Compound; Space group; System; Functional; Remark; Result; experiment
HfMo₂N₃; No. 8; -; PET-MAD-S 1.6 (machine-learned potential); -; elastic Debye temperature 565.4 K; -
Mg2Gd2Al; Fdd2; -; PBE+U; -; "lattice constant a 10.74 Å; lattice constant b 15.46 Å; lattice constant c 6.355 Å"; -
PtCo₃Si₄; No. 38; +1.12% shear strain between [100] and [001]; MACE-MPA-0 (machine-learned potential); -; "energy relative to the unstrained cell 0.406 meV/atom; shear stress 0.969 GPa"; -
In₃Ga₂P₄As; No. 160; -; GGA-PBE; -; volume 24.8 Å³ per atom; -
c-BAs; -; +3.38% shear strain between [110] and [001]; LDA; -; computed band gap 0.90 eV; unstrained BAs (cubic (zinc blende), F-43m): band gap 1.82 eV (single crystal, 300 K, UV-visible absorption)
ZrS₂; -; sheet; GGA-PBE; without LO-TO splitting; top optical phonon 337 cm⁻¹; -
NaLuO₂; No. 141; +1.5% biaxial strain in the (001) plane; GGA-PBE; without LO-TO splitting; top optical phonon 441 cm⁻¹; -
BaCoF₄; No. 36; -; GGA-PBEsol; -; volume 14.6 Å³ per atom; volume 15.11 Å³/atom (296 K, diffraction)
WVO4; I-4m2; -; GGA-PBE; -; energy of formation -2.08 eV per atom; -
MnFePtCo₅; No. 47; -; GGA-PBEsol; doubtful; net moment 1.54 μB per atom; -
MnFePtNi; No. 47; +1% biaxial strain in the (100) plane; revPBE; not the ground state; net moment 1.59 μB per atom; -
Nb₃WO₈; No. 65; +2% biaxial strain in the (010) plane, other dimensions held; r²SCAN; -; "density of states within about 0.4 eV of the Fermi level 0.434 states/eV per atom; energy relative to the unstrained cell 17.69 meV/atom; mean in-plane stress, positive in tension 12.01 GPa"; -
AgAsF₄; No. 65; -; GGA-PBEsol; -; energy of formation -1.57 eV per atom; -
Na2H; P-3m1; -; LDA; -; energy of formation -0.12 eV per atom; -
La₂Co₂AlAs; No. 99; -; GGA-PBE; -; "density of states within about 0.2 eV of the Fermi level 0.650 states/eV per atom; spin polarisation near the Fermi level 24.56 %; largest spin moment on one atom 0.560 μB"; -
ZrNbN₂; No. 187; +4.5% uniaxial strain along [11-20]; GGA-PBE; -; "lattice constant c 5.529 Å; density 7.564 g/cm³; mean distance to the nearest neighbour 2.214 Å; shortest distance from Zr to its first shell of neighbours 2.272 Å; longest distance from Zr to its first shell of neighbours 2.321 Å; mean transverse strain -1.004 %"; -
Ni8Ge3Si; Pmm2; -; WC; -; density of states within about 0.4 eV of the Fermi level 0.561 states/eV per atom; -
InGaAsBi; No. 156; -; SevenNet-l3i5 (machine-learned potential); -; "shear modulus (Hill average) 11.96 GPa; Young's modulus (Hill average) 32.42 GPa; elastic constant C11 47.59 GPa; elastic constant C12 28.36 GPa; elastic constant C13 29.50 GPa; elastic constant C33 73.04 GPa"; -
AuBiO₂; No. 99; -; SevenNet-l3i5 (machine-learned potential); doubtful: it relaxed to a cell whose proportions differ from the given one's by over 8%; energy of formation -0.40 eV per atom; -
WMoN₂; No. 25; +3% biaxial strain in the (010) plane; r²SCAN; -; "density of states at the Fermi level 0.557 states/eV per atom; mean Fermi velocity 5.095 10⁵ m/s"; -
AgAl; No. 59; -1.2% biaxial strain in the (010) plane; EAM (force field); doubtful: it relaxed to a cell whose proportions differ from the given one's by over 8%; lowest optical phonon at the zone centre (negative if imaginary) 88.07 cm⁻¹; -
RuNi; No. 123; -; GGA-PBEsol; -; "lattice constant a 2.564 Å; lattice constant c 3.625 Å; density 11.13 g/cm³; mean distance to the nearest neighbour 2.564 Å"; -
wurtzite SiGe; No. 186; -; PBE0; -; computed smallest direct gap 1.846 eV; -
HfZrS₄; No. 164; -1.2% biaxial strain in the (0001) plane; PBE+D3(BJ); -; "lattice constant a 3.573 Å; lattice constant c 23.05 Å; density 5.187 g/cm³; mean distance to the nearest neighbour 2.537 Å; shortest distance from Zr to its first shell of neighbours 2.544 Å; longest distance from Zr to its first shell of neighbours 2.544 Å"; -